Simulation summary

Within PBEsol, WSb$_{2}$ (Pnnm) is found to have a density of states within about 0.2 eV of the Fermi level of 0.795 states/eV per atom. rhombohedral Ti2SSeTe2 (R3m) (using the Mo2SSeTe2 cell parameters) was studied in rVV10, where its density of states within about 0.2 eV of the Fermi level equals 0.834 states/eV per atom. La$_{4}$Ag$_{3}$Au (P4/mmm) was studied in BEEF-vdW, where its density of states within about 0.2 eV of the Fermi level equals 1.177 states/eV per atom. Within r2SCAN, AlMo$_{3}$ (Fm$\bar{3}$m) is found to have a density of states within about 0.2 eV of the Fermi level of 0.803 states/eV per atom, a mean Fermi velocity of 4.622 10⁵ m/s, a shear modulus (Hill average) of 68.52 GPa, a Young's modulus (Hill average) of 186.8 GPa, an elastic constant C11 of 271.9 GPa and an elastic constant C12 of 206.3 GPa. Hf2W7 (P-3m1) (-3% biaxial strain in the (0001) plane, other dimensions held) was studied in MVS, where its density of states within about 0.2 eV of the Fermi level equals 0.677 states/eV per atom. Within mTASK, Hf3SSeTe4 (P3m1) is found to have a density of states within about 0.2 eV of the Fermi level of 0.078 states/eV per atom. Within r2SCAN, CaSb$_{2}$RuO$_{6}$ (R3) (uniaxial ε_[0001] = -4.5%, ε$_{⊥}$ = 0) is found to have a density of states within about 0.2 eV of the Fermi level of 0.243 states/eV per atom, a spin polarisation near the Fermi level of -99.74 % and a largest spin moment on one atom of 1.385 μB. Experiment gives Mn3N2 (I4/mmm) an ordered moment of 3.4 μB (for Mn, 11 K, neutron powder diffraction). Within OFR2, Mn3N2 (I4/mmm) is found to have a density of states within about 0.2 eV of the Fermi level of 0.649 states/eV per atom, a spin polarisation near the Fermi level of -43.90 % and a largest spin moment on one atom of 2.850 μB. Sr$_{2}$FeTaO$_{6}$ (P4/mmm) ((001)-plane biaxial strain: +1%) was studied in r2SCAN, where its density of states within about 0.2 eV of the Fermi level equals 0.131 states/eV per atom, its spin polarisation near the Fermi level equals -64.11 %, its largest spin moment on one atom equals 4.020 μB, its energy relative to the unstrained cell equals 2.776 meV/atom and its mean in-plane stress, positive in tension equals 3.583 GPa. Zn$_{3}$Al$_{4}$Ga (R$\bar{3}$m) was studied in r2SCAN, where its density of states within about 0.2 eV of the Fermi level equals 0.332 states/eV per atom. Within WC, molybdenum phosphide (MoP) (P6$_{3}$/mmc) ((0001)-plane biaxial strain: +1%) is found to have a density of states within about 0.2 eV of the Fermi level of 0.425 states/eV per atom and a mean Fermi velocity of 5.863 10⁵ m/s. HfTaVN$_{3}$ (P3m1) was studied in LDA, where its density of states within about 0.2 eV of the Fermi level equals 0.592 states/eV per atom. Fe$_{3}$CoN$_{4}$ (P$\bar{4}$3m) ((001)-plane biaxial strain: +1.5%) was studied in PBEsol, where its density of states within about 0.2 eV of the Fermi level equals 0.545 states/eV per atom, its energy relative to the unstrained cell equals 3.587 meV/atom and its mean in-plane stress, positive in tension equals 4.219 GPa. Within LDA (VWN), Mn$_{2}$PtPdNi$_{2}$ (P4/mmm) (pressurized to 6 GPa) is found to have a density of states within about 0.2 eV of the Fermi level of 1.291 states/eV per atom, a spin polarisation near the Fermi level of -0.52 % and a largest spin moment on one atom of 3.281 μB. Within PBEsol, MnRh$_{2}$In (P4/mmm) (under biaxial strain of +2% in the (001) plane, other dimensions fixed) is found to have a density of states within about 0.2 eV of the Fermi level of 0.717 states/eV per atom, a mean Fermi velocity of 2.298 10⁵ m/s, a spin polarisation near the Fermi level of 69.64 %, a largest spin moment on one atom of 3.655 μB, an energy relative to the unstrained cell of 14.37 meV/atom and a mean in-plane stress, positive in tension of 7.264 GPa. WZn6 (Fm-3m) was studied in WC, where its density of states within about 0.2 eV of the Fermi level equals 0.566 states/eV per atom. Y$_{4}$Ag$_{3}$Zn (P4/mmm) ((001)-plane biaxial strain: -1%) was studied in LDA, where its density of states within about 0.2 eV of the Fermi level equals 0.735 states/eV per atom. iodine (I) (I4/mmm) was studied in GW (G0W0@PBE), where its density of states within about 0.2 eV of the Fermi level equals 0.478 states/eV per atom. Mn$_{3}$Fe$_{2}$Co$_{2}$ (Cm) was studied in PBEsol, where its density of states within about 0.2 eV of the Fermi level equals 1.536 states/eV per atom, its spin polarisation near the Fermi level equals 13.61 % and its largest spin moment on one atom equals 2.176 μB. Within mBEEF, PtCuGaCd (F$\bar{4}$3m) is found to have a density of states within about 0.2 eV of the Fermi level of 0.282 states/eV per atom and a mean Fermi velocity of 11.49 10⁵ m/s. Within HSE06, Sc$_{3}$Ti$_{2}$N$_{4}$ (R$\bar{3}$m) is found to have a density of states within about 0.2 eV of the Fermi level of 0.283 states/eV per atom. Within r²SCAN+rVV10, UNi$_{4}$Al (F$\bar{4}$3m) ((001)-plane biaxial strain: +3%) (remark: doubtful: the average over energy may be far from the value at the Fermi level itself, and can even change the other way) is found to have a density of states within about 0.2 eV of the Fermi level of 1.197 states/eV per atom. Within r2SCAN, MgSc$_{2}$N (P6$_{3}$/mmc) ((0001)-plane biaxial strain: +3%) is found to have a density of states within about 0.2 eV of the Fermi level of 0.954 states/eV per atom, an energy relative to the unstrained cell of 20.89 meV/atom and a mean in-plane stress, positive in tension of 6.063 GPa. Within r²SCAN+SOC, LaCuZnGe$_{2}$ (I$\bar{4}$m2) is found to have a density of states within about 0.2 eV of the Fermi level of 0.358 states/eV per atom.